Simulation summary

At the HSE06 hybrid DFT level, AlInS2 in C2/c, #15 shows a computed smallest valence-to-conduction band gap at the same k-point of 1.596 eV.
According to B3PW91, InCd2AgSe4 in I-42m, #121 has a computed smallest valence-to-conduction band gap at the same k-point of 1.425 eV.
According to HSE06 hybrid DFT, inverse spinel magnesium orthostannate in Imma, #74 has a computed smallest valence-to-conduction band gap at the same k-point of 4.478 eV.
According to HSE06 hybrid DFT, ZnCdMg2Te4 in P-4m2, #115 has a computed smallest valence-to-conduction band gap at the same k-point of 2.373 eV and a hole eff. mass (directional harmonic avg.) of 0.330 m₀.
According to HSE06+D3(BJ), silicon monotelluride in Cmc21, #36 has a computed smallest valence-to-conduction band gap at the same k-point of 1.274 eV.
According to DFT-LDA, hafnium titanate in P2/c, #13 (at the lattice parameters of HfZrO4) has a computed smallest valence-to-conduction band gap at the same k-point of 2.623 eV.
At the TASK level, nitrogen in P63/mmc, #194 shows a computed smallest valence-to-conduction band gap at the same k-point of 8.478 eV. When N2 (Pa-3) is measured, the optical gap is 8.5 eV (film, 6 K, VUV absorption).
According to HSE06 hybrid DFT, PtLiCsF6 in P312, #149 (at the lattice parameters of RbLiPtF6) has a computed smallest valence-to-conduction band gap at the same k-point of 4.981 eV.
According to HSE06 hybrid DFT, InBiO2S in P4mm, #99 (at the lattice parameters of BiGaO2S) has a computed smallest valence-to-conduction band gap at the same k-point of 4.093 eV.
At the HSE06+D3 level, α-bismuth telluride (-3.6% [1-100] uniaxial strain, lateral dimensions fixed) shows a computed smallest valence-to-conduction band gap at the same k-point of 0.753 eV, an energy difference ΔE with respect to the unstrained lattice of 10.00 meV/atom and a uniaxial stress (tension positive) of -2.747 GPa. When unstrained Bi2Te3 (R-3m) is measured, the smallest direct gap is 0.18 eV.
According to HSE06 hybrid DFT, Sr3La2O5Te in P4/mmm has a computed smallest valence-to-conduction band gap at the same k-point of 1.728 eV and a 50th-percentile optical transition energy of 7.045 eV.
At the HSE06+D3 level, AgPCO in P21/m, #11 shows a computed smallest valence-to-conduction band gap at the same k-point of 3.025 eV.